| Formula | Symmetry | Case | Functional | Remark | Result | lab value |
|---|---|---|---|---|---|---|
| L12 Pt3Ag | Pm-3m | (311) surface, 4.8 Å film | HSE | - | WF 5.50 eV | - |
| orthorhombic V3Rh5 | Amm2, orthorhombic | - | LAK | - | DOS within ~0.4 eV of EF 0.944 states/eV per atom | - |
| LiLaSn2 | Cmcm | (100) surface, 11.3 Å film | HSE03 | - | calculated Eg 0.00 eV | - |
| tetragonal CaCoSi | P4/nmm, tetragonal | - | WC | - | DOS within ~0.4 eV of EF 0.608 states/eV per atom | - |
| (100)-oriented K2NiF4-type C2S surface | I4/mmm, tetragonal | 7.1 Å thick | GGA-PBEsol | - | E_vac − E_CBM 1.41 eV | - |
| monoclinic Mo4ReS8Se2 | Cm, monoclinic | 2D slab, 1 ML | TASK | - | WF 3.95 eV | - |
| hexagonal SrAu2In | P63/mmc, hexagonal | neutral H_i defect, 32-site supercell, all Δμ = 0 relative to the elemental phases | r²SCAN | - | ΔEf -0.11 eV | - |
| orthorhombic Ca2Pb4Se3S3 | Pmmm, orthorhombic | - | LAK | - | electron effective mass m* 0.34 m0 | - |
| trigonal AgZnGa | P3m1, trigonal | - | HSE | - | DOS within ~0.4 eV of EF 0.297 states/eV per atom | - |
| α-germanium | - | - | GGA-PBEsol | - | DOS within ~0.4 eV of EF 0.037 states/eV per atom | - |
| PtGe2 | Pnnm | Mn substituting for Pt, 1 in 8 | r²SCAN | - | DOS within ~0.4 eV of EF 0.351 states/eV per atom; DOS spin polarization near EF -0.02 %; cell spin magnetic moment 2.766 μB; maximum atom-resolved spin moment 2.873 μB | - |
| orthorhombic CoPt6Ni5 | Cmmm, orthorhombic | - | EAM (force field) | - | mean atomic volume 12.7 A^3/atom | - |
| (10-11)-oriented hexagonal HfV6Ge6 surface | P6/mmm, hexagonal | 11.7 Å thick | r²SCAN | - | average nearest-neighbour interatomic distance 2.552 Å; film thickness (nucleus to nucleus) 10.54 Å; minimum nearest-neighbour distance 2.336 Å | - |
| Ba2Ag6As5 | I4/mmm | (101) surface, 4.5 Å film | GGA-PBEsol | - | average nearest-neighbour interatomic distance 2.637 Å; film thickness (nucleus to nucleus) 3.457 Å; minimum nearest-neighbour distance 2.492 Å | - |
| (001)-oriented orthorhombic TaAsTe surface | Immm, orthorhombic | 19.3 Å thick | HSE | - | calculated Eg 0.00 eV | - |
| (11-20)-oriented trigonal Co2PtNiCu4 surface | P3m1, trigonal | 3.8 Å thick | HSE | - | calculated Eg 0.00 eV | - |
| cubic ordered AlAs0.75P0.25 | Pm-3m, cubic | - | LDA | doubtful | DOS within ~0.4 eV of EF 0.372 states/eV per atom | - |
| (100)-oriented orthorhombic Pd3Ag4 surface | Immm, orthorhombic | 5.6 Å thick | WC | - | WF 4.52 eV | - |
| tetragonal IrPd3 | I4/mmm, tetragonal | - | BEEF-vdW | - | DOS within ~0.4 eV of EF 1.484 states/eV per atom | - |
| TaVO5 | P4/nmm | neutral V vacancy, 28-atom cell, from the pure elements | GGA-PBEsol | - | ΔEf 16.20 eV | - |
| (110)-oriented monoclinic La3NPBi surface | P21/m, monoclinic | 7.7 Å thick | SOGGA | - | E_vac − E_CBM 2.86 eV | - |
| orthorhombic Ba5Ga2Sb | Fmmm, orthorhombic | - | GGA-PBEsol | - | DOS within ~0.4 eV of EF 0.945 states/eV per atom | - |
| D019 MoCo3 | - | Y_Mo defect, 1 of 6 replaced | BEEF-vdW | - | DOS within ~0.4 eV of EF 0.978 states/eV per atom; DOS spin polarization near EF -11.83 %; cell spin magnetic moment 6.829 μB; maximum atom-resolved spin moment 0.536 μB | - |
| monoclinic Cd3Zn2S2Te3 | Cm, monoclinic | neutral S_Te defect (next to 4 Cd), 30-site supercell, all Δμ = 0 relative to the elemental phases | GGA-PBEsol | - | ΔEf -0.73 eV | - |
| (110)-oriented cubic VMo surface | Fd-3m, cubic | 8.6 Å thick | r2SCAN+D3(BJ)-ATM | - | WF 4.66 eV | - |
| RbICl | P-1 | Cs substituting for Rb, 1 in 10 | PET-OMat-S (machine-learned potential) | - | substitution energy E_sub -0.10 eV | - |
| hexagonal SiCo3Ge2 | P6/mmm, hexagonal | - | MS-PBEl | doubtful | DOS within ~0.4 eV of EF 0.439 states/eV per atom | - |
| Sc4RhPd2Ga | R-3m | In substituting for Ga, 1 in 4 | GGA-PBEsol | - | DOS within ~0.4 eV of EF 0.641 states/eV per atom | - |
| (101)-oriented tetragonal Ag5Cu4 surface | I4/mmm, tetragonal | 11.3 Å thick | r2SCAN+SOC | doubtful: it includes the strain energy of another functional's geometry | surface energy γ 1.24 J/m^2 | - |
| trigonal Mg3Y3IrZn2 | P31m, trigonal | neutral C_i defect, simulation box of 27 atoms | r²SCAN | - | DOS within ~0.4 eV of EF 0.758 states/eV per atom | - |
| orthorhombic Ba2MgBi2 | Cmc21, orthorhombic | - | PET-MAD-S 1.6 (machine-learned potential) | - | mean atomic volume 40.7 A^3/atom | - |
| hexagonal La7Ir3 | P63mc, hexagonal | - | r²SCAN | - | lattice constant a 10.15 Å; cell length c 6.625 Å | a = 10.238, c = 6.469 Å (hexagonal Th7Fe3 type, diffraction) |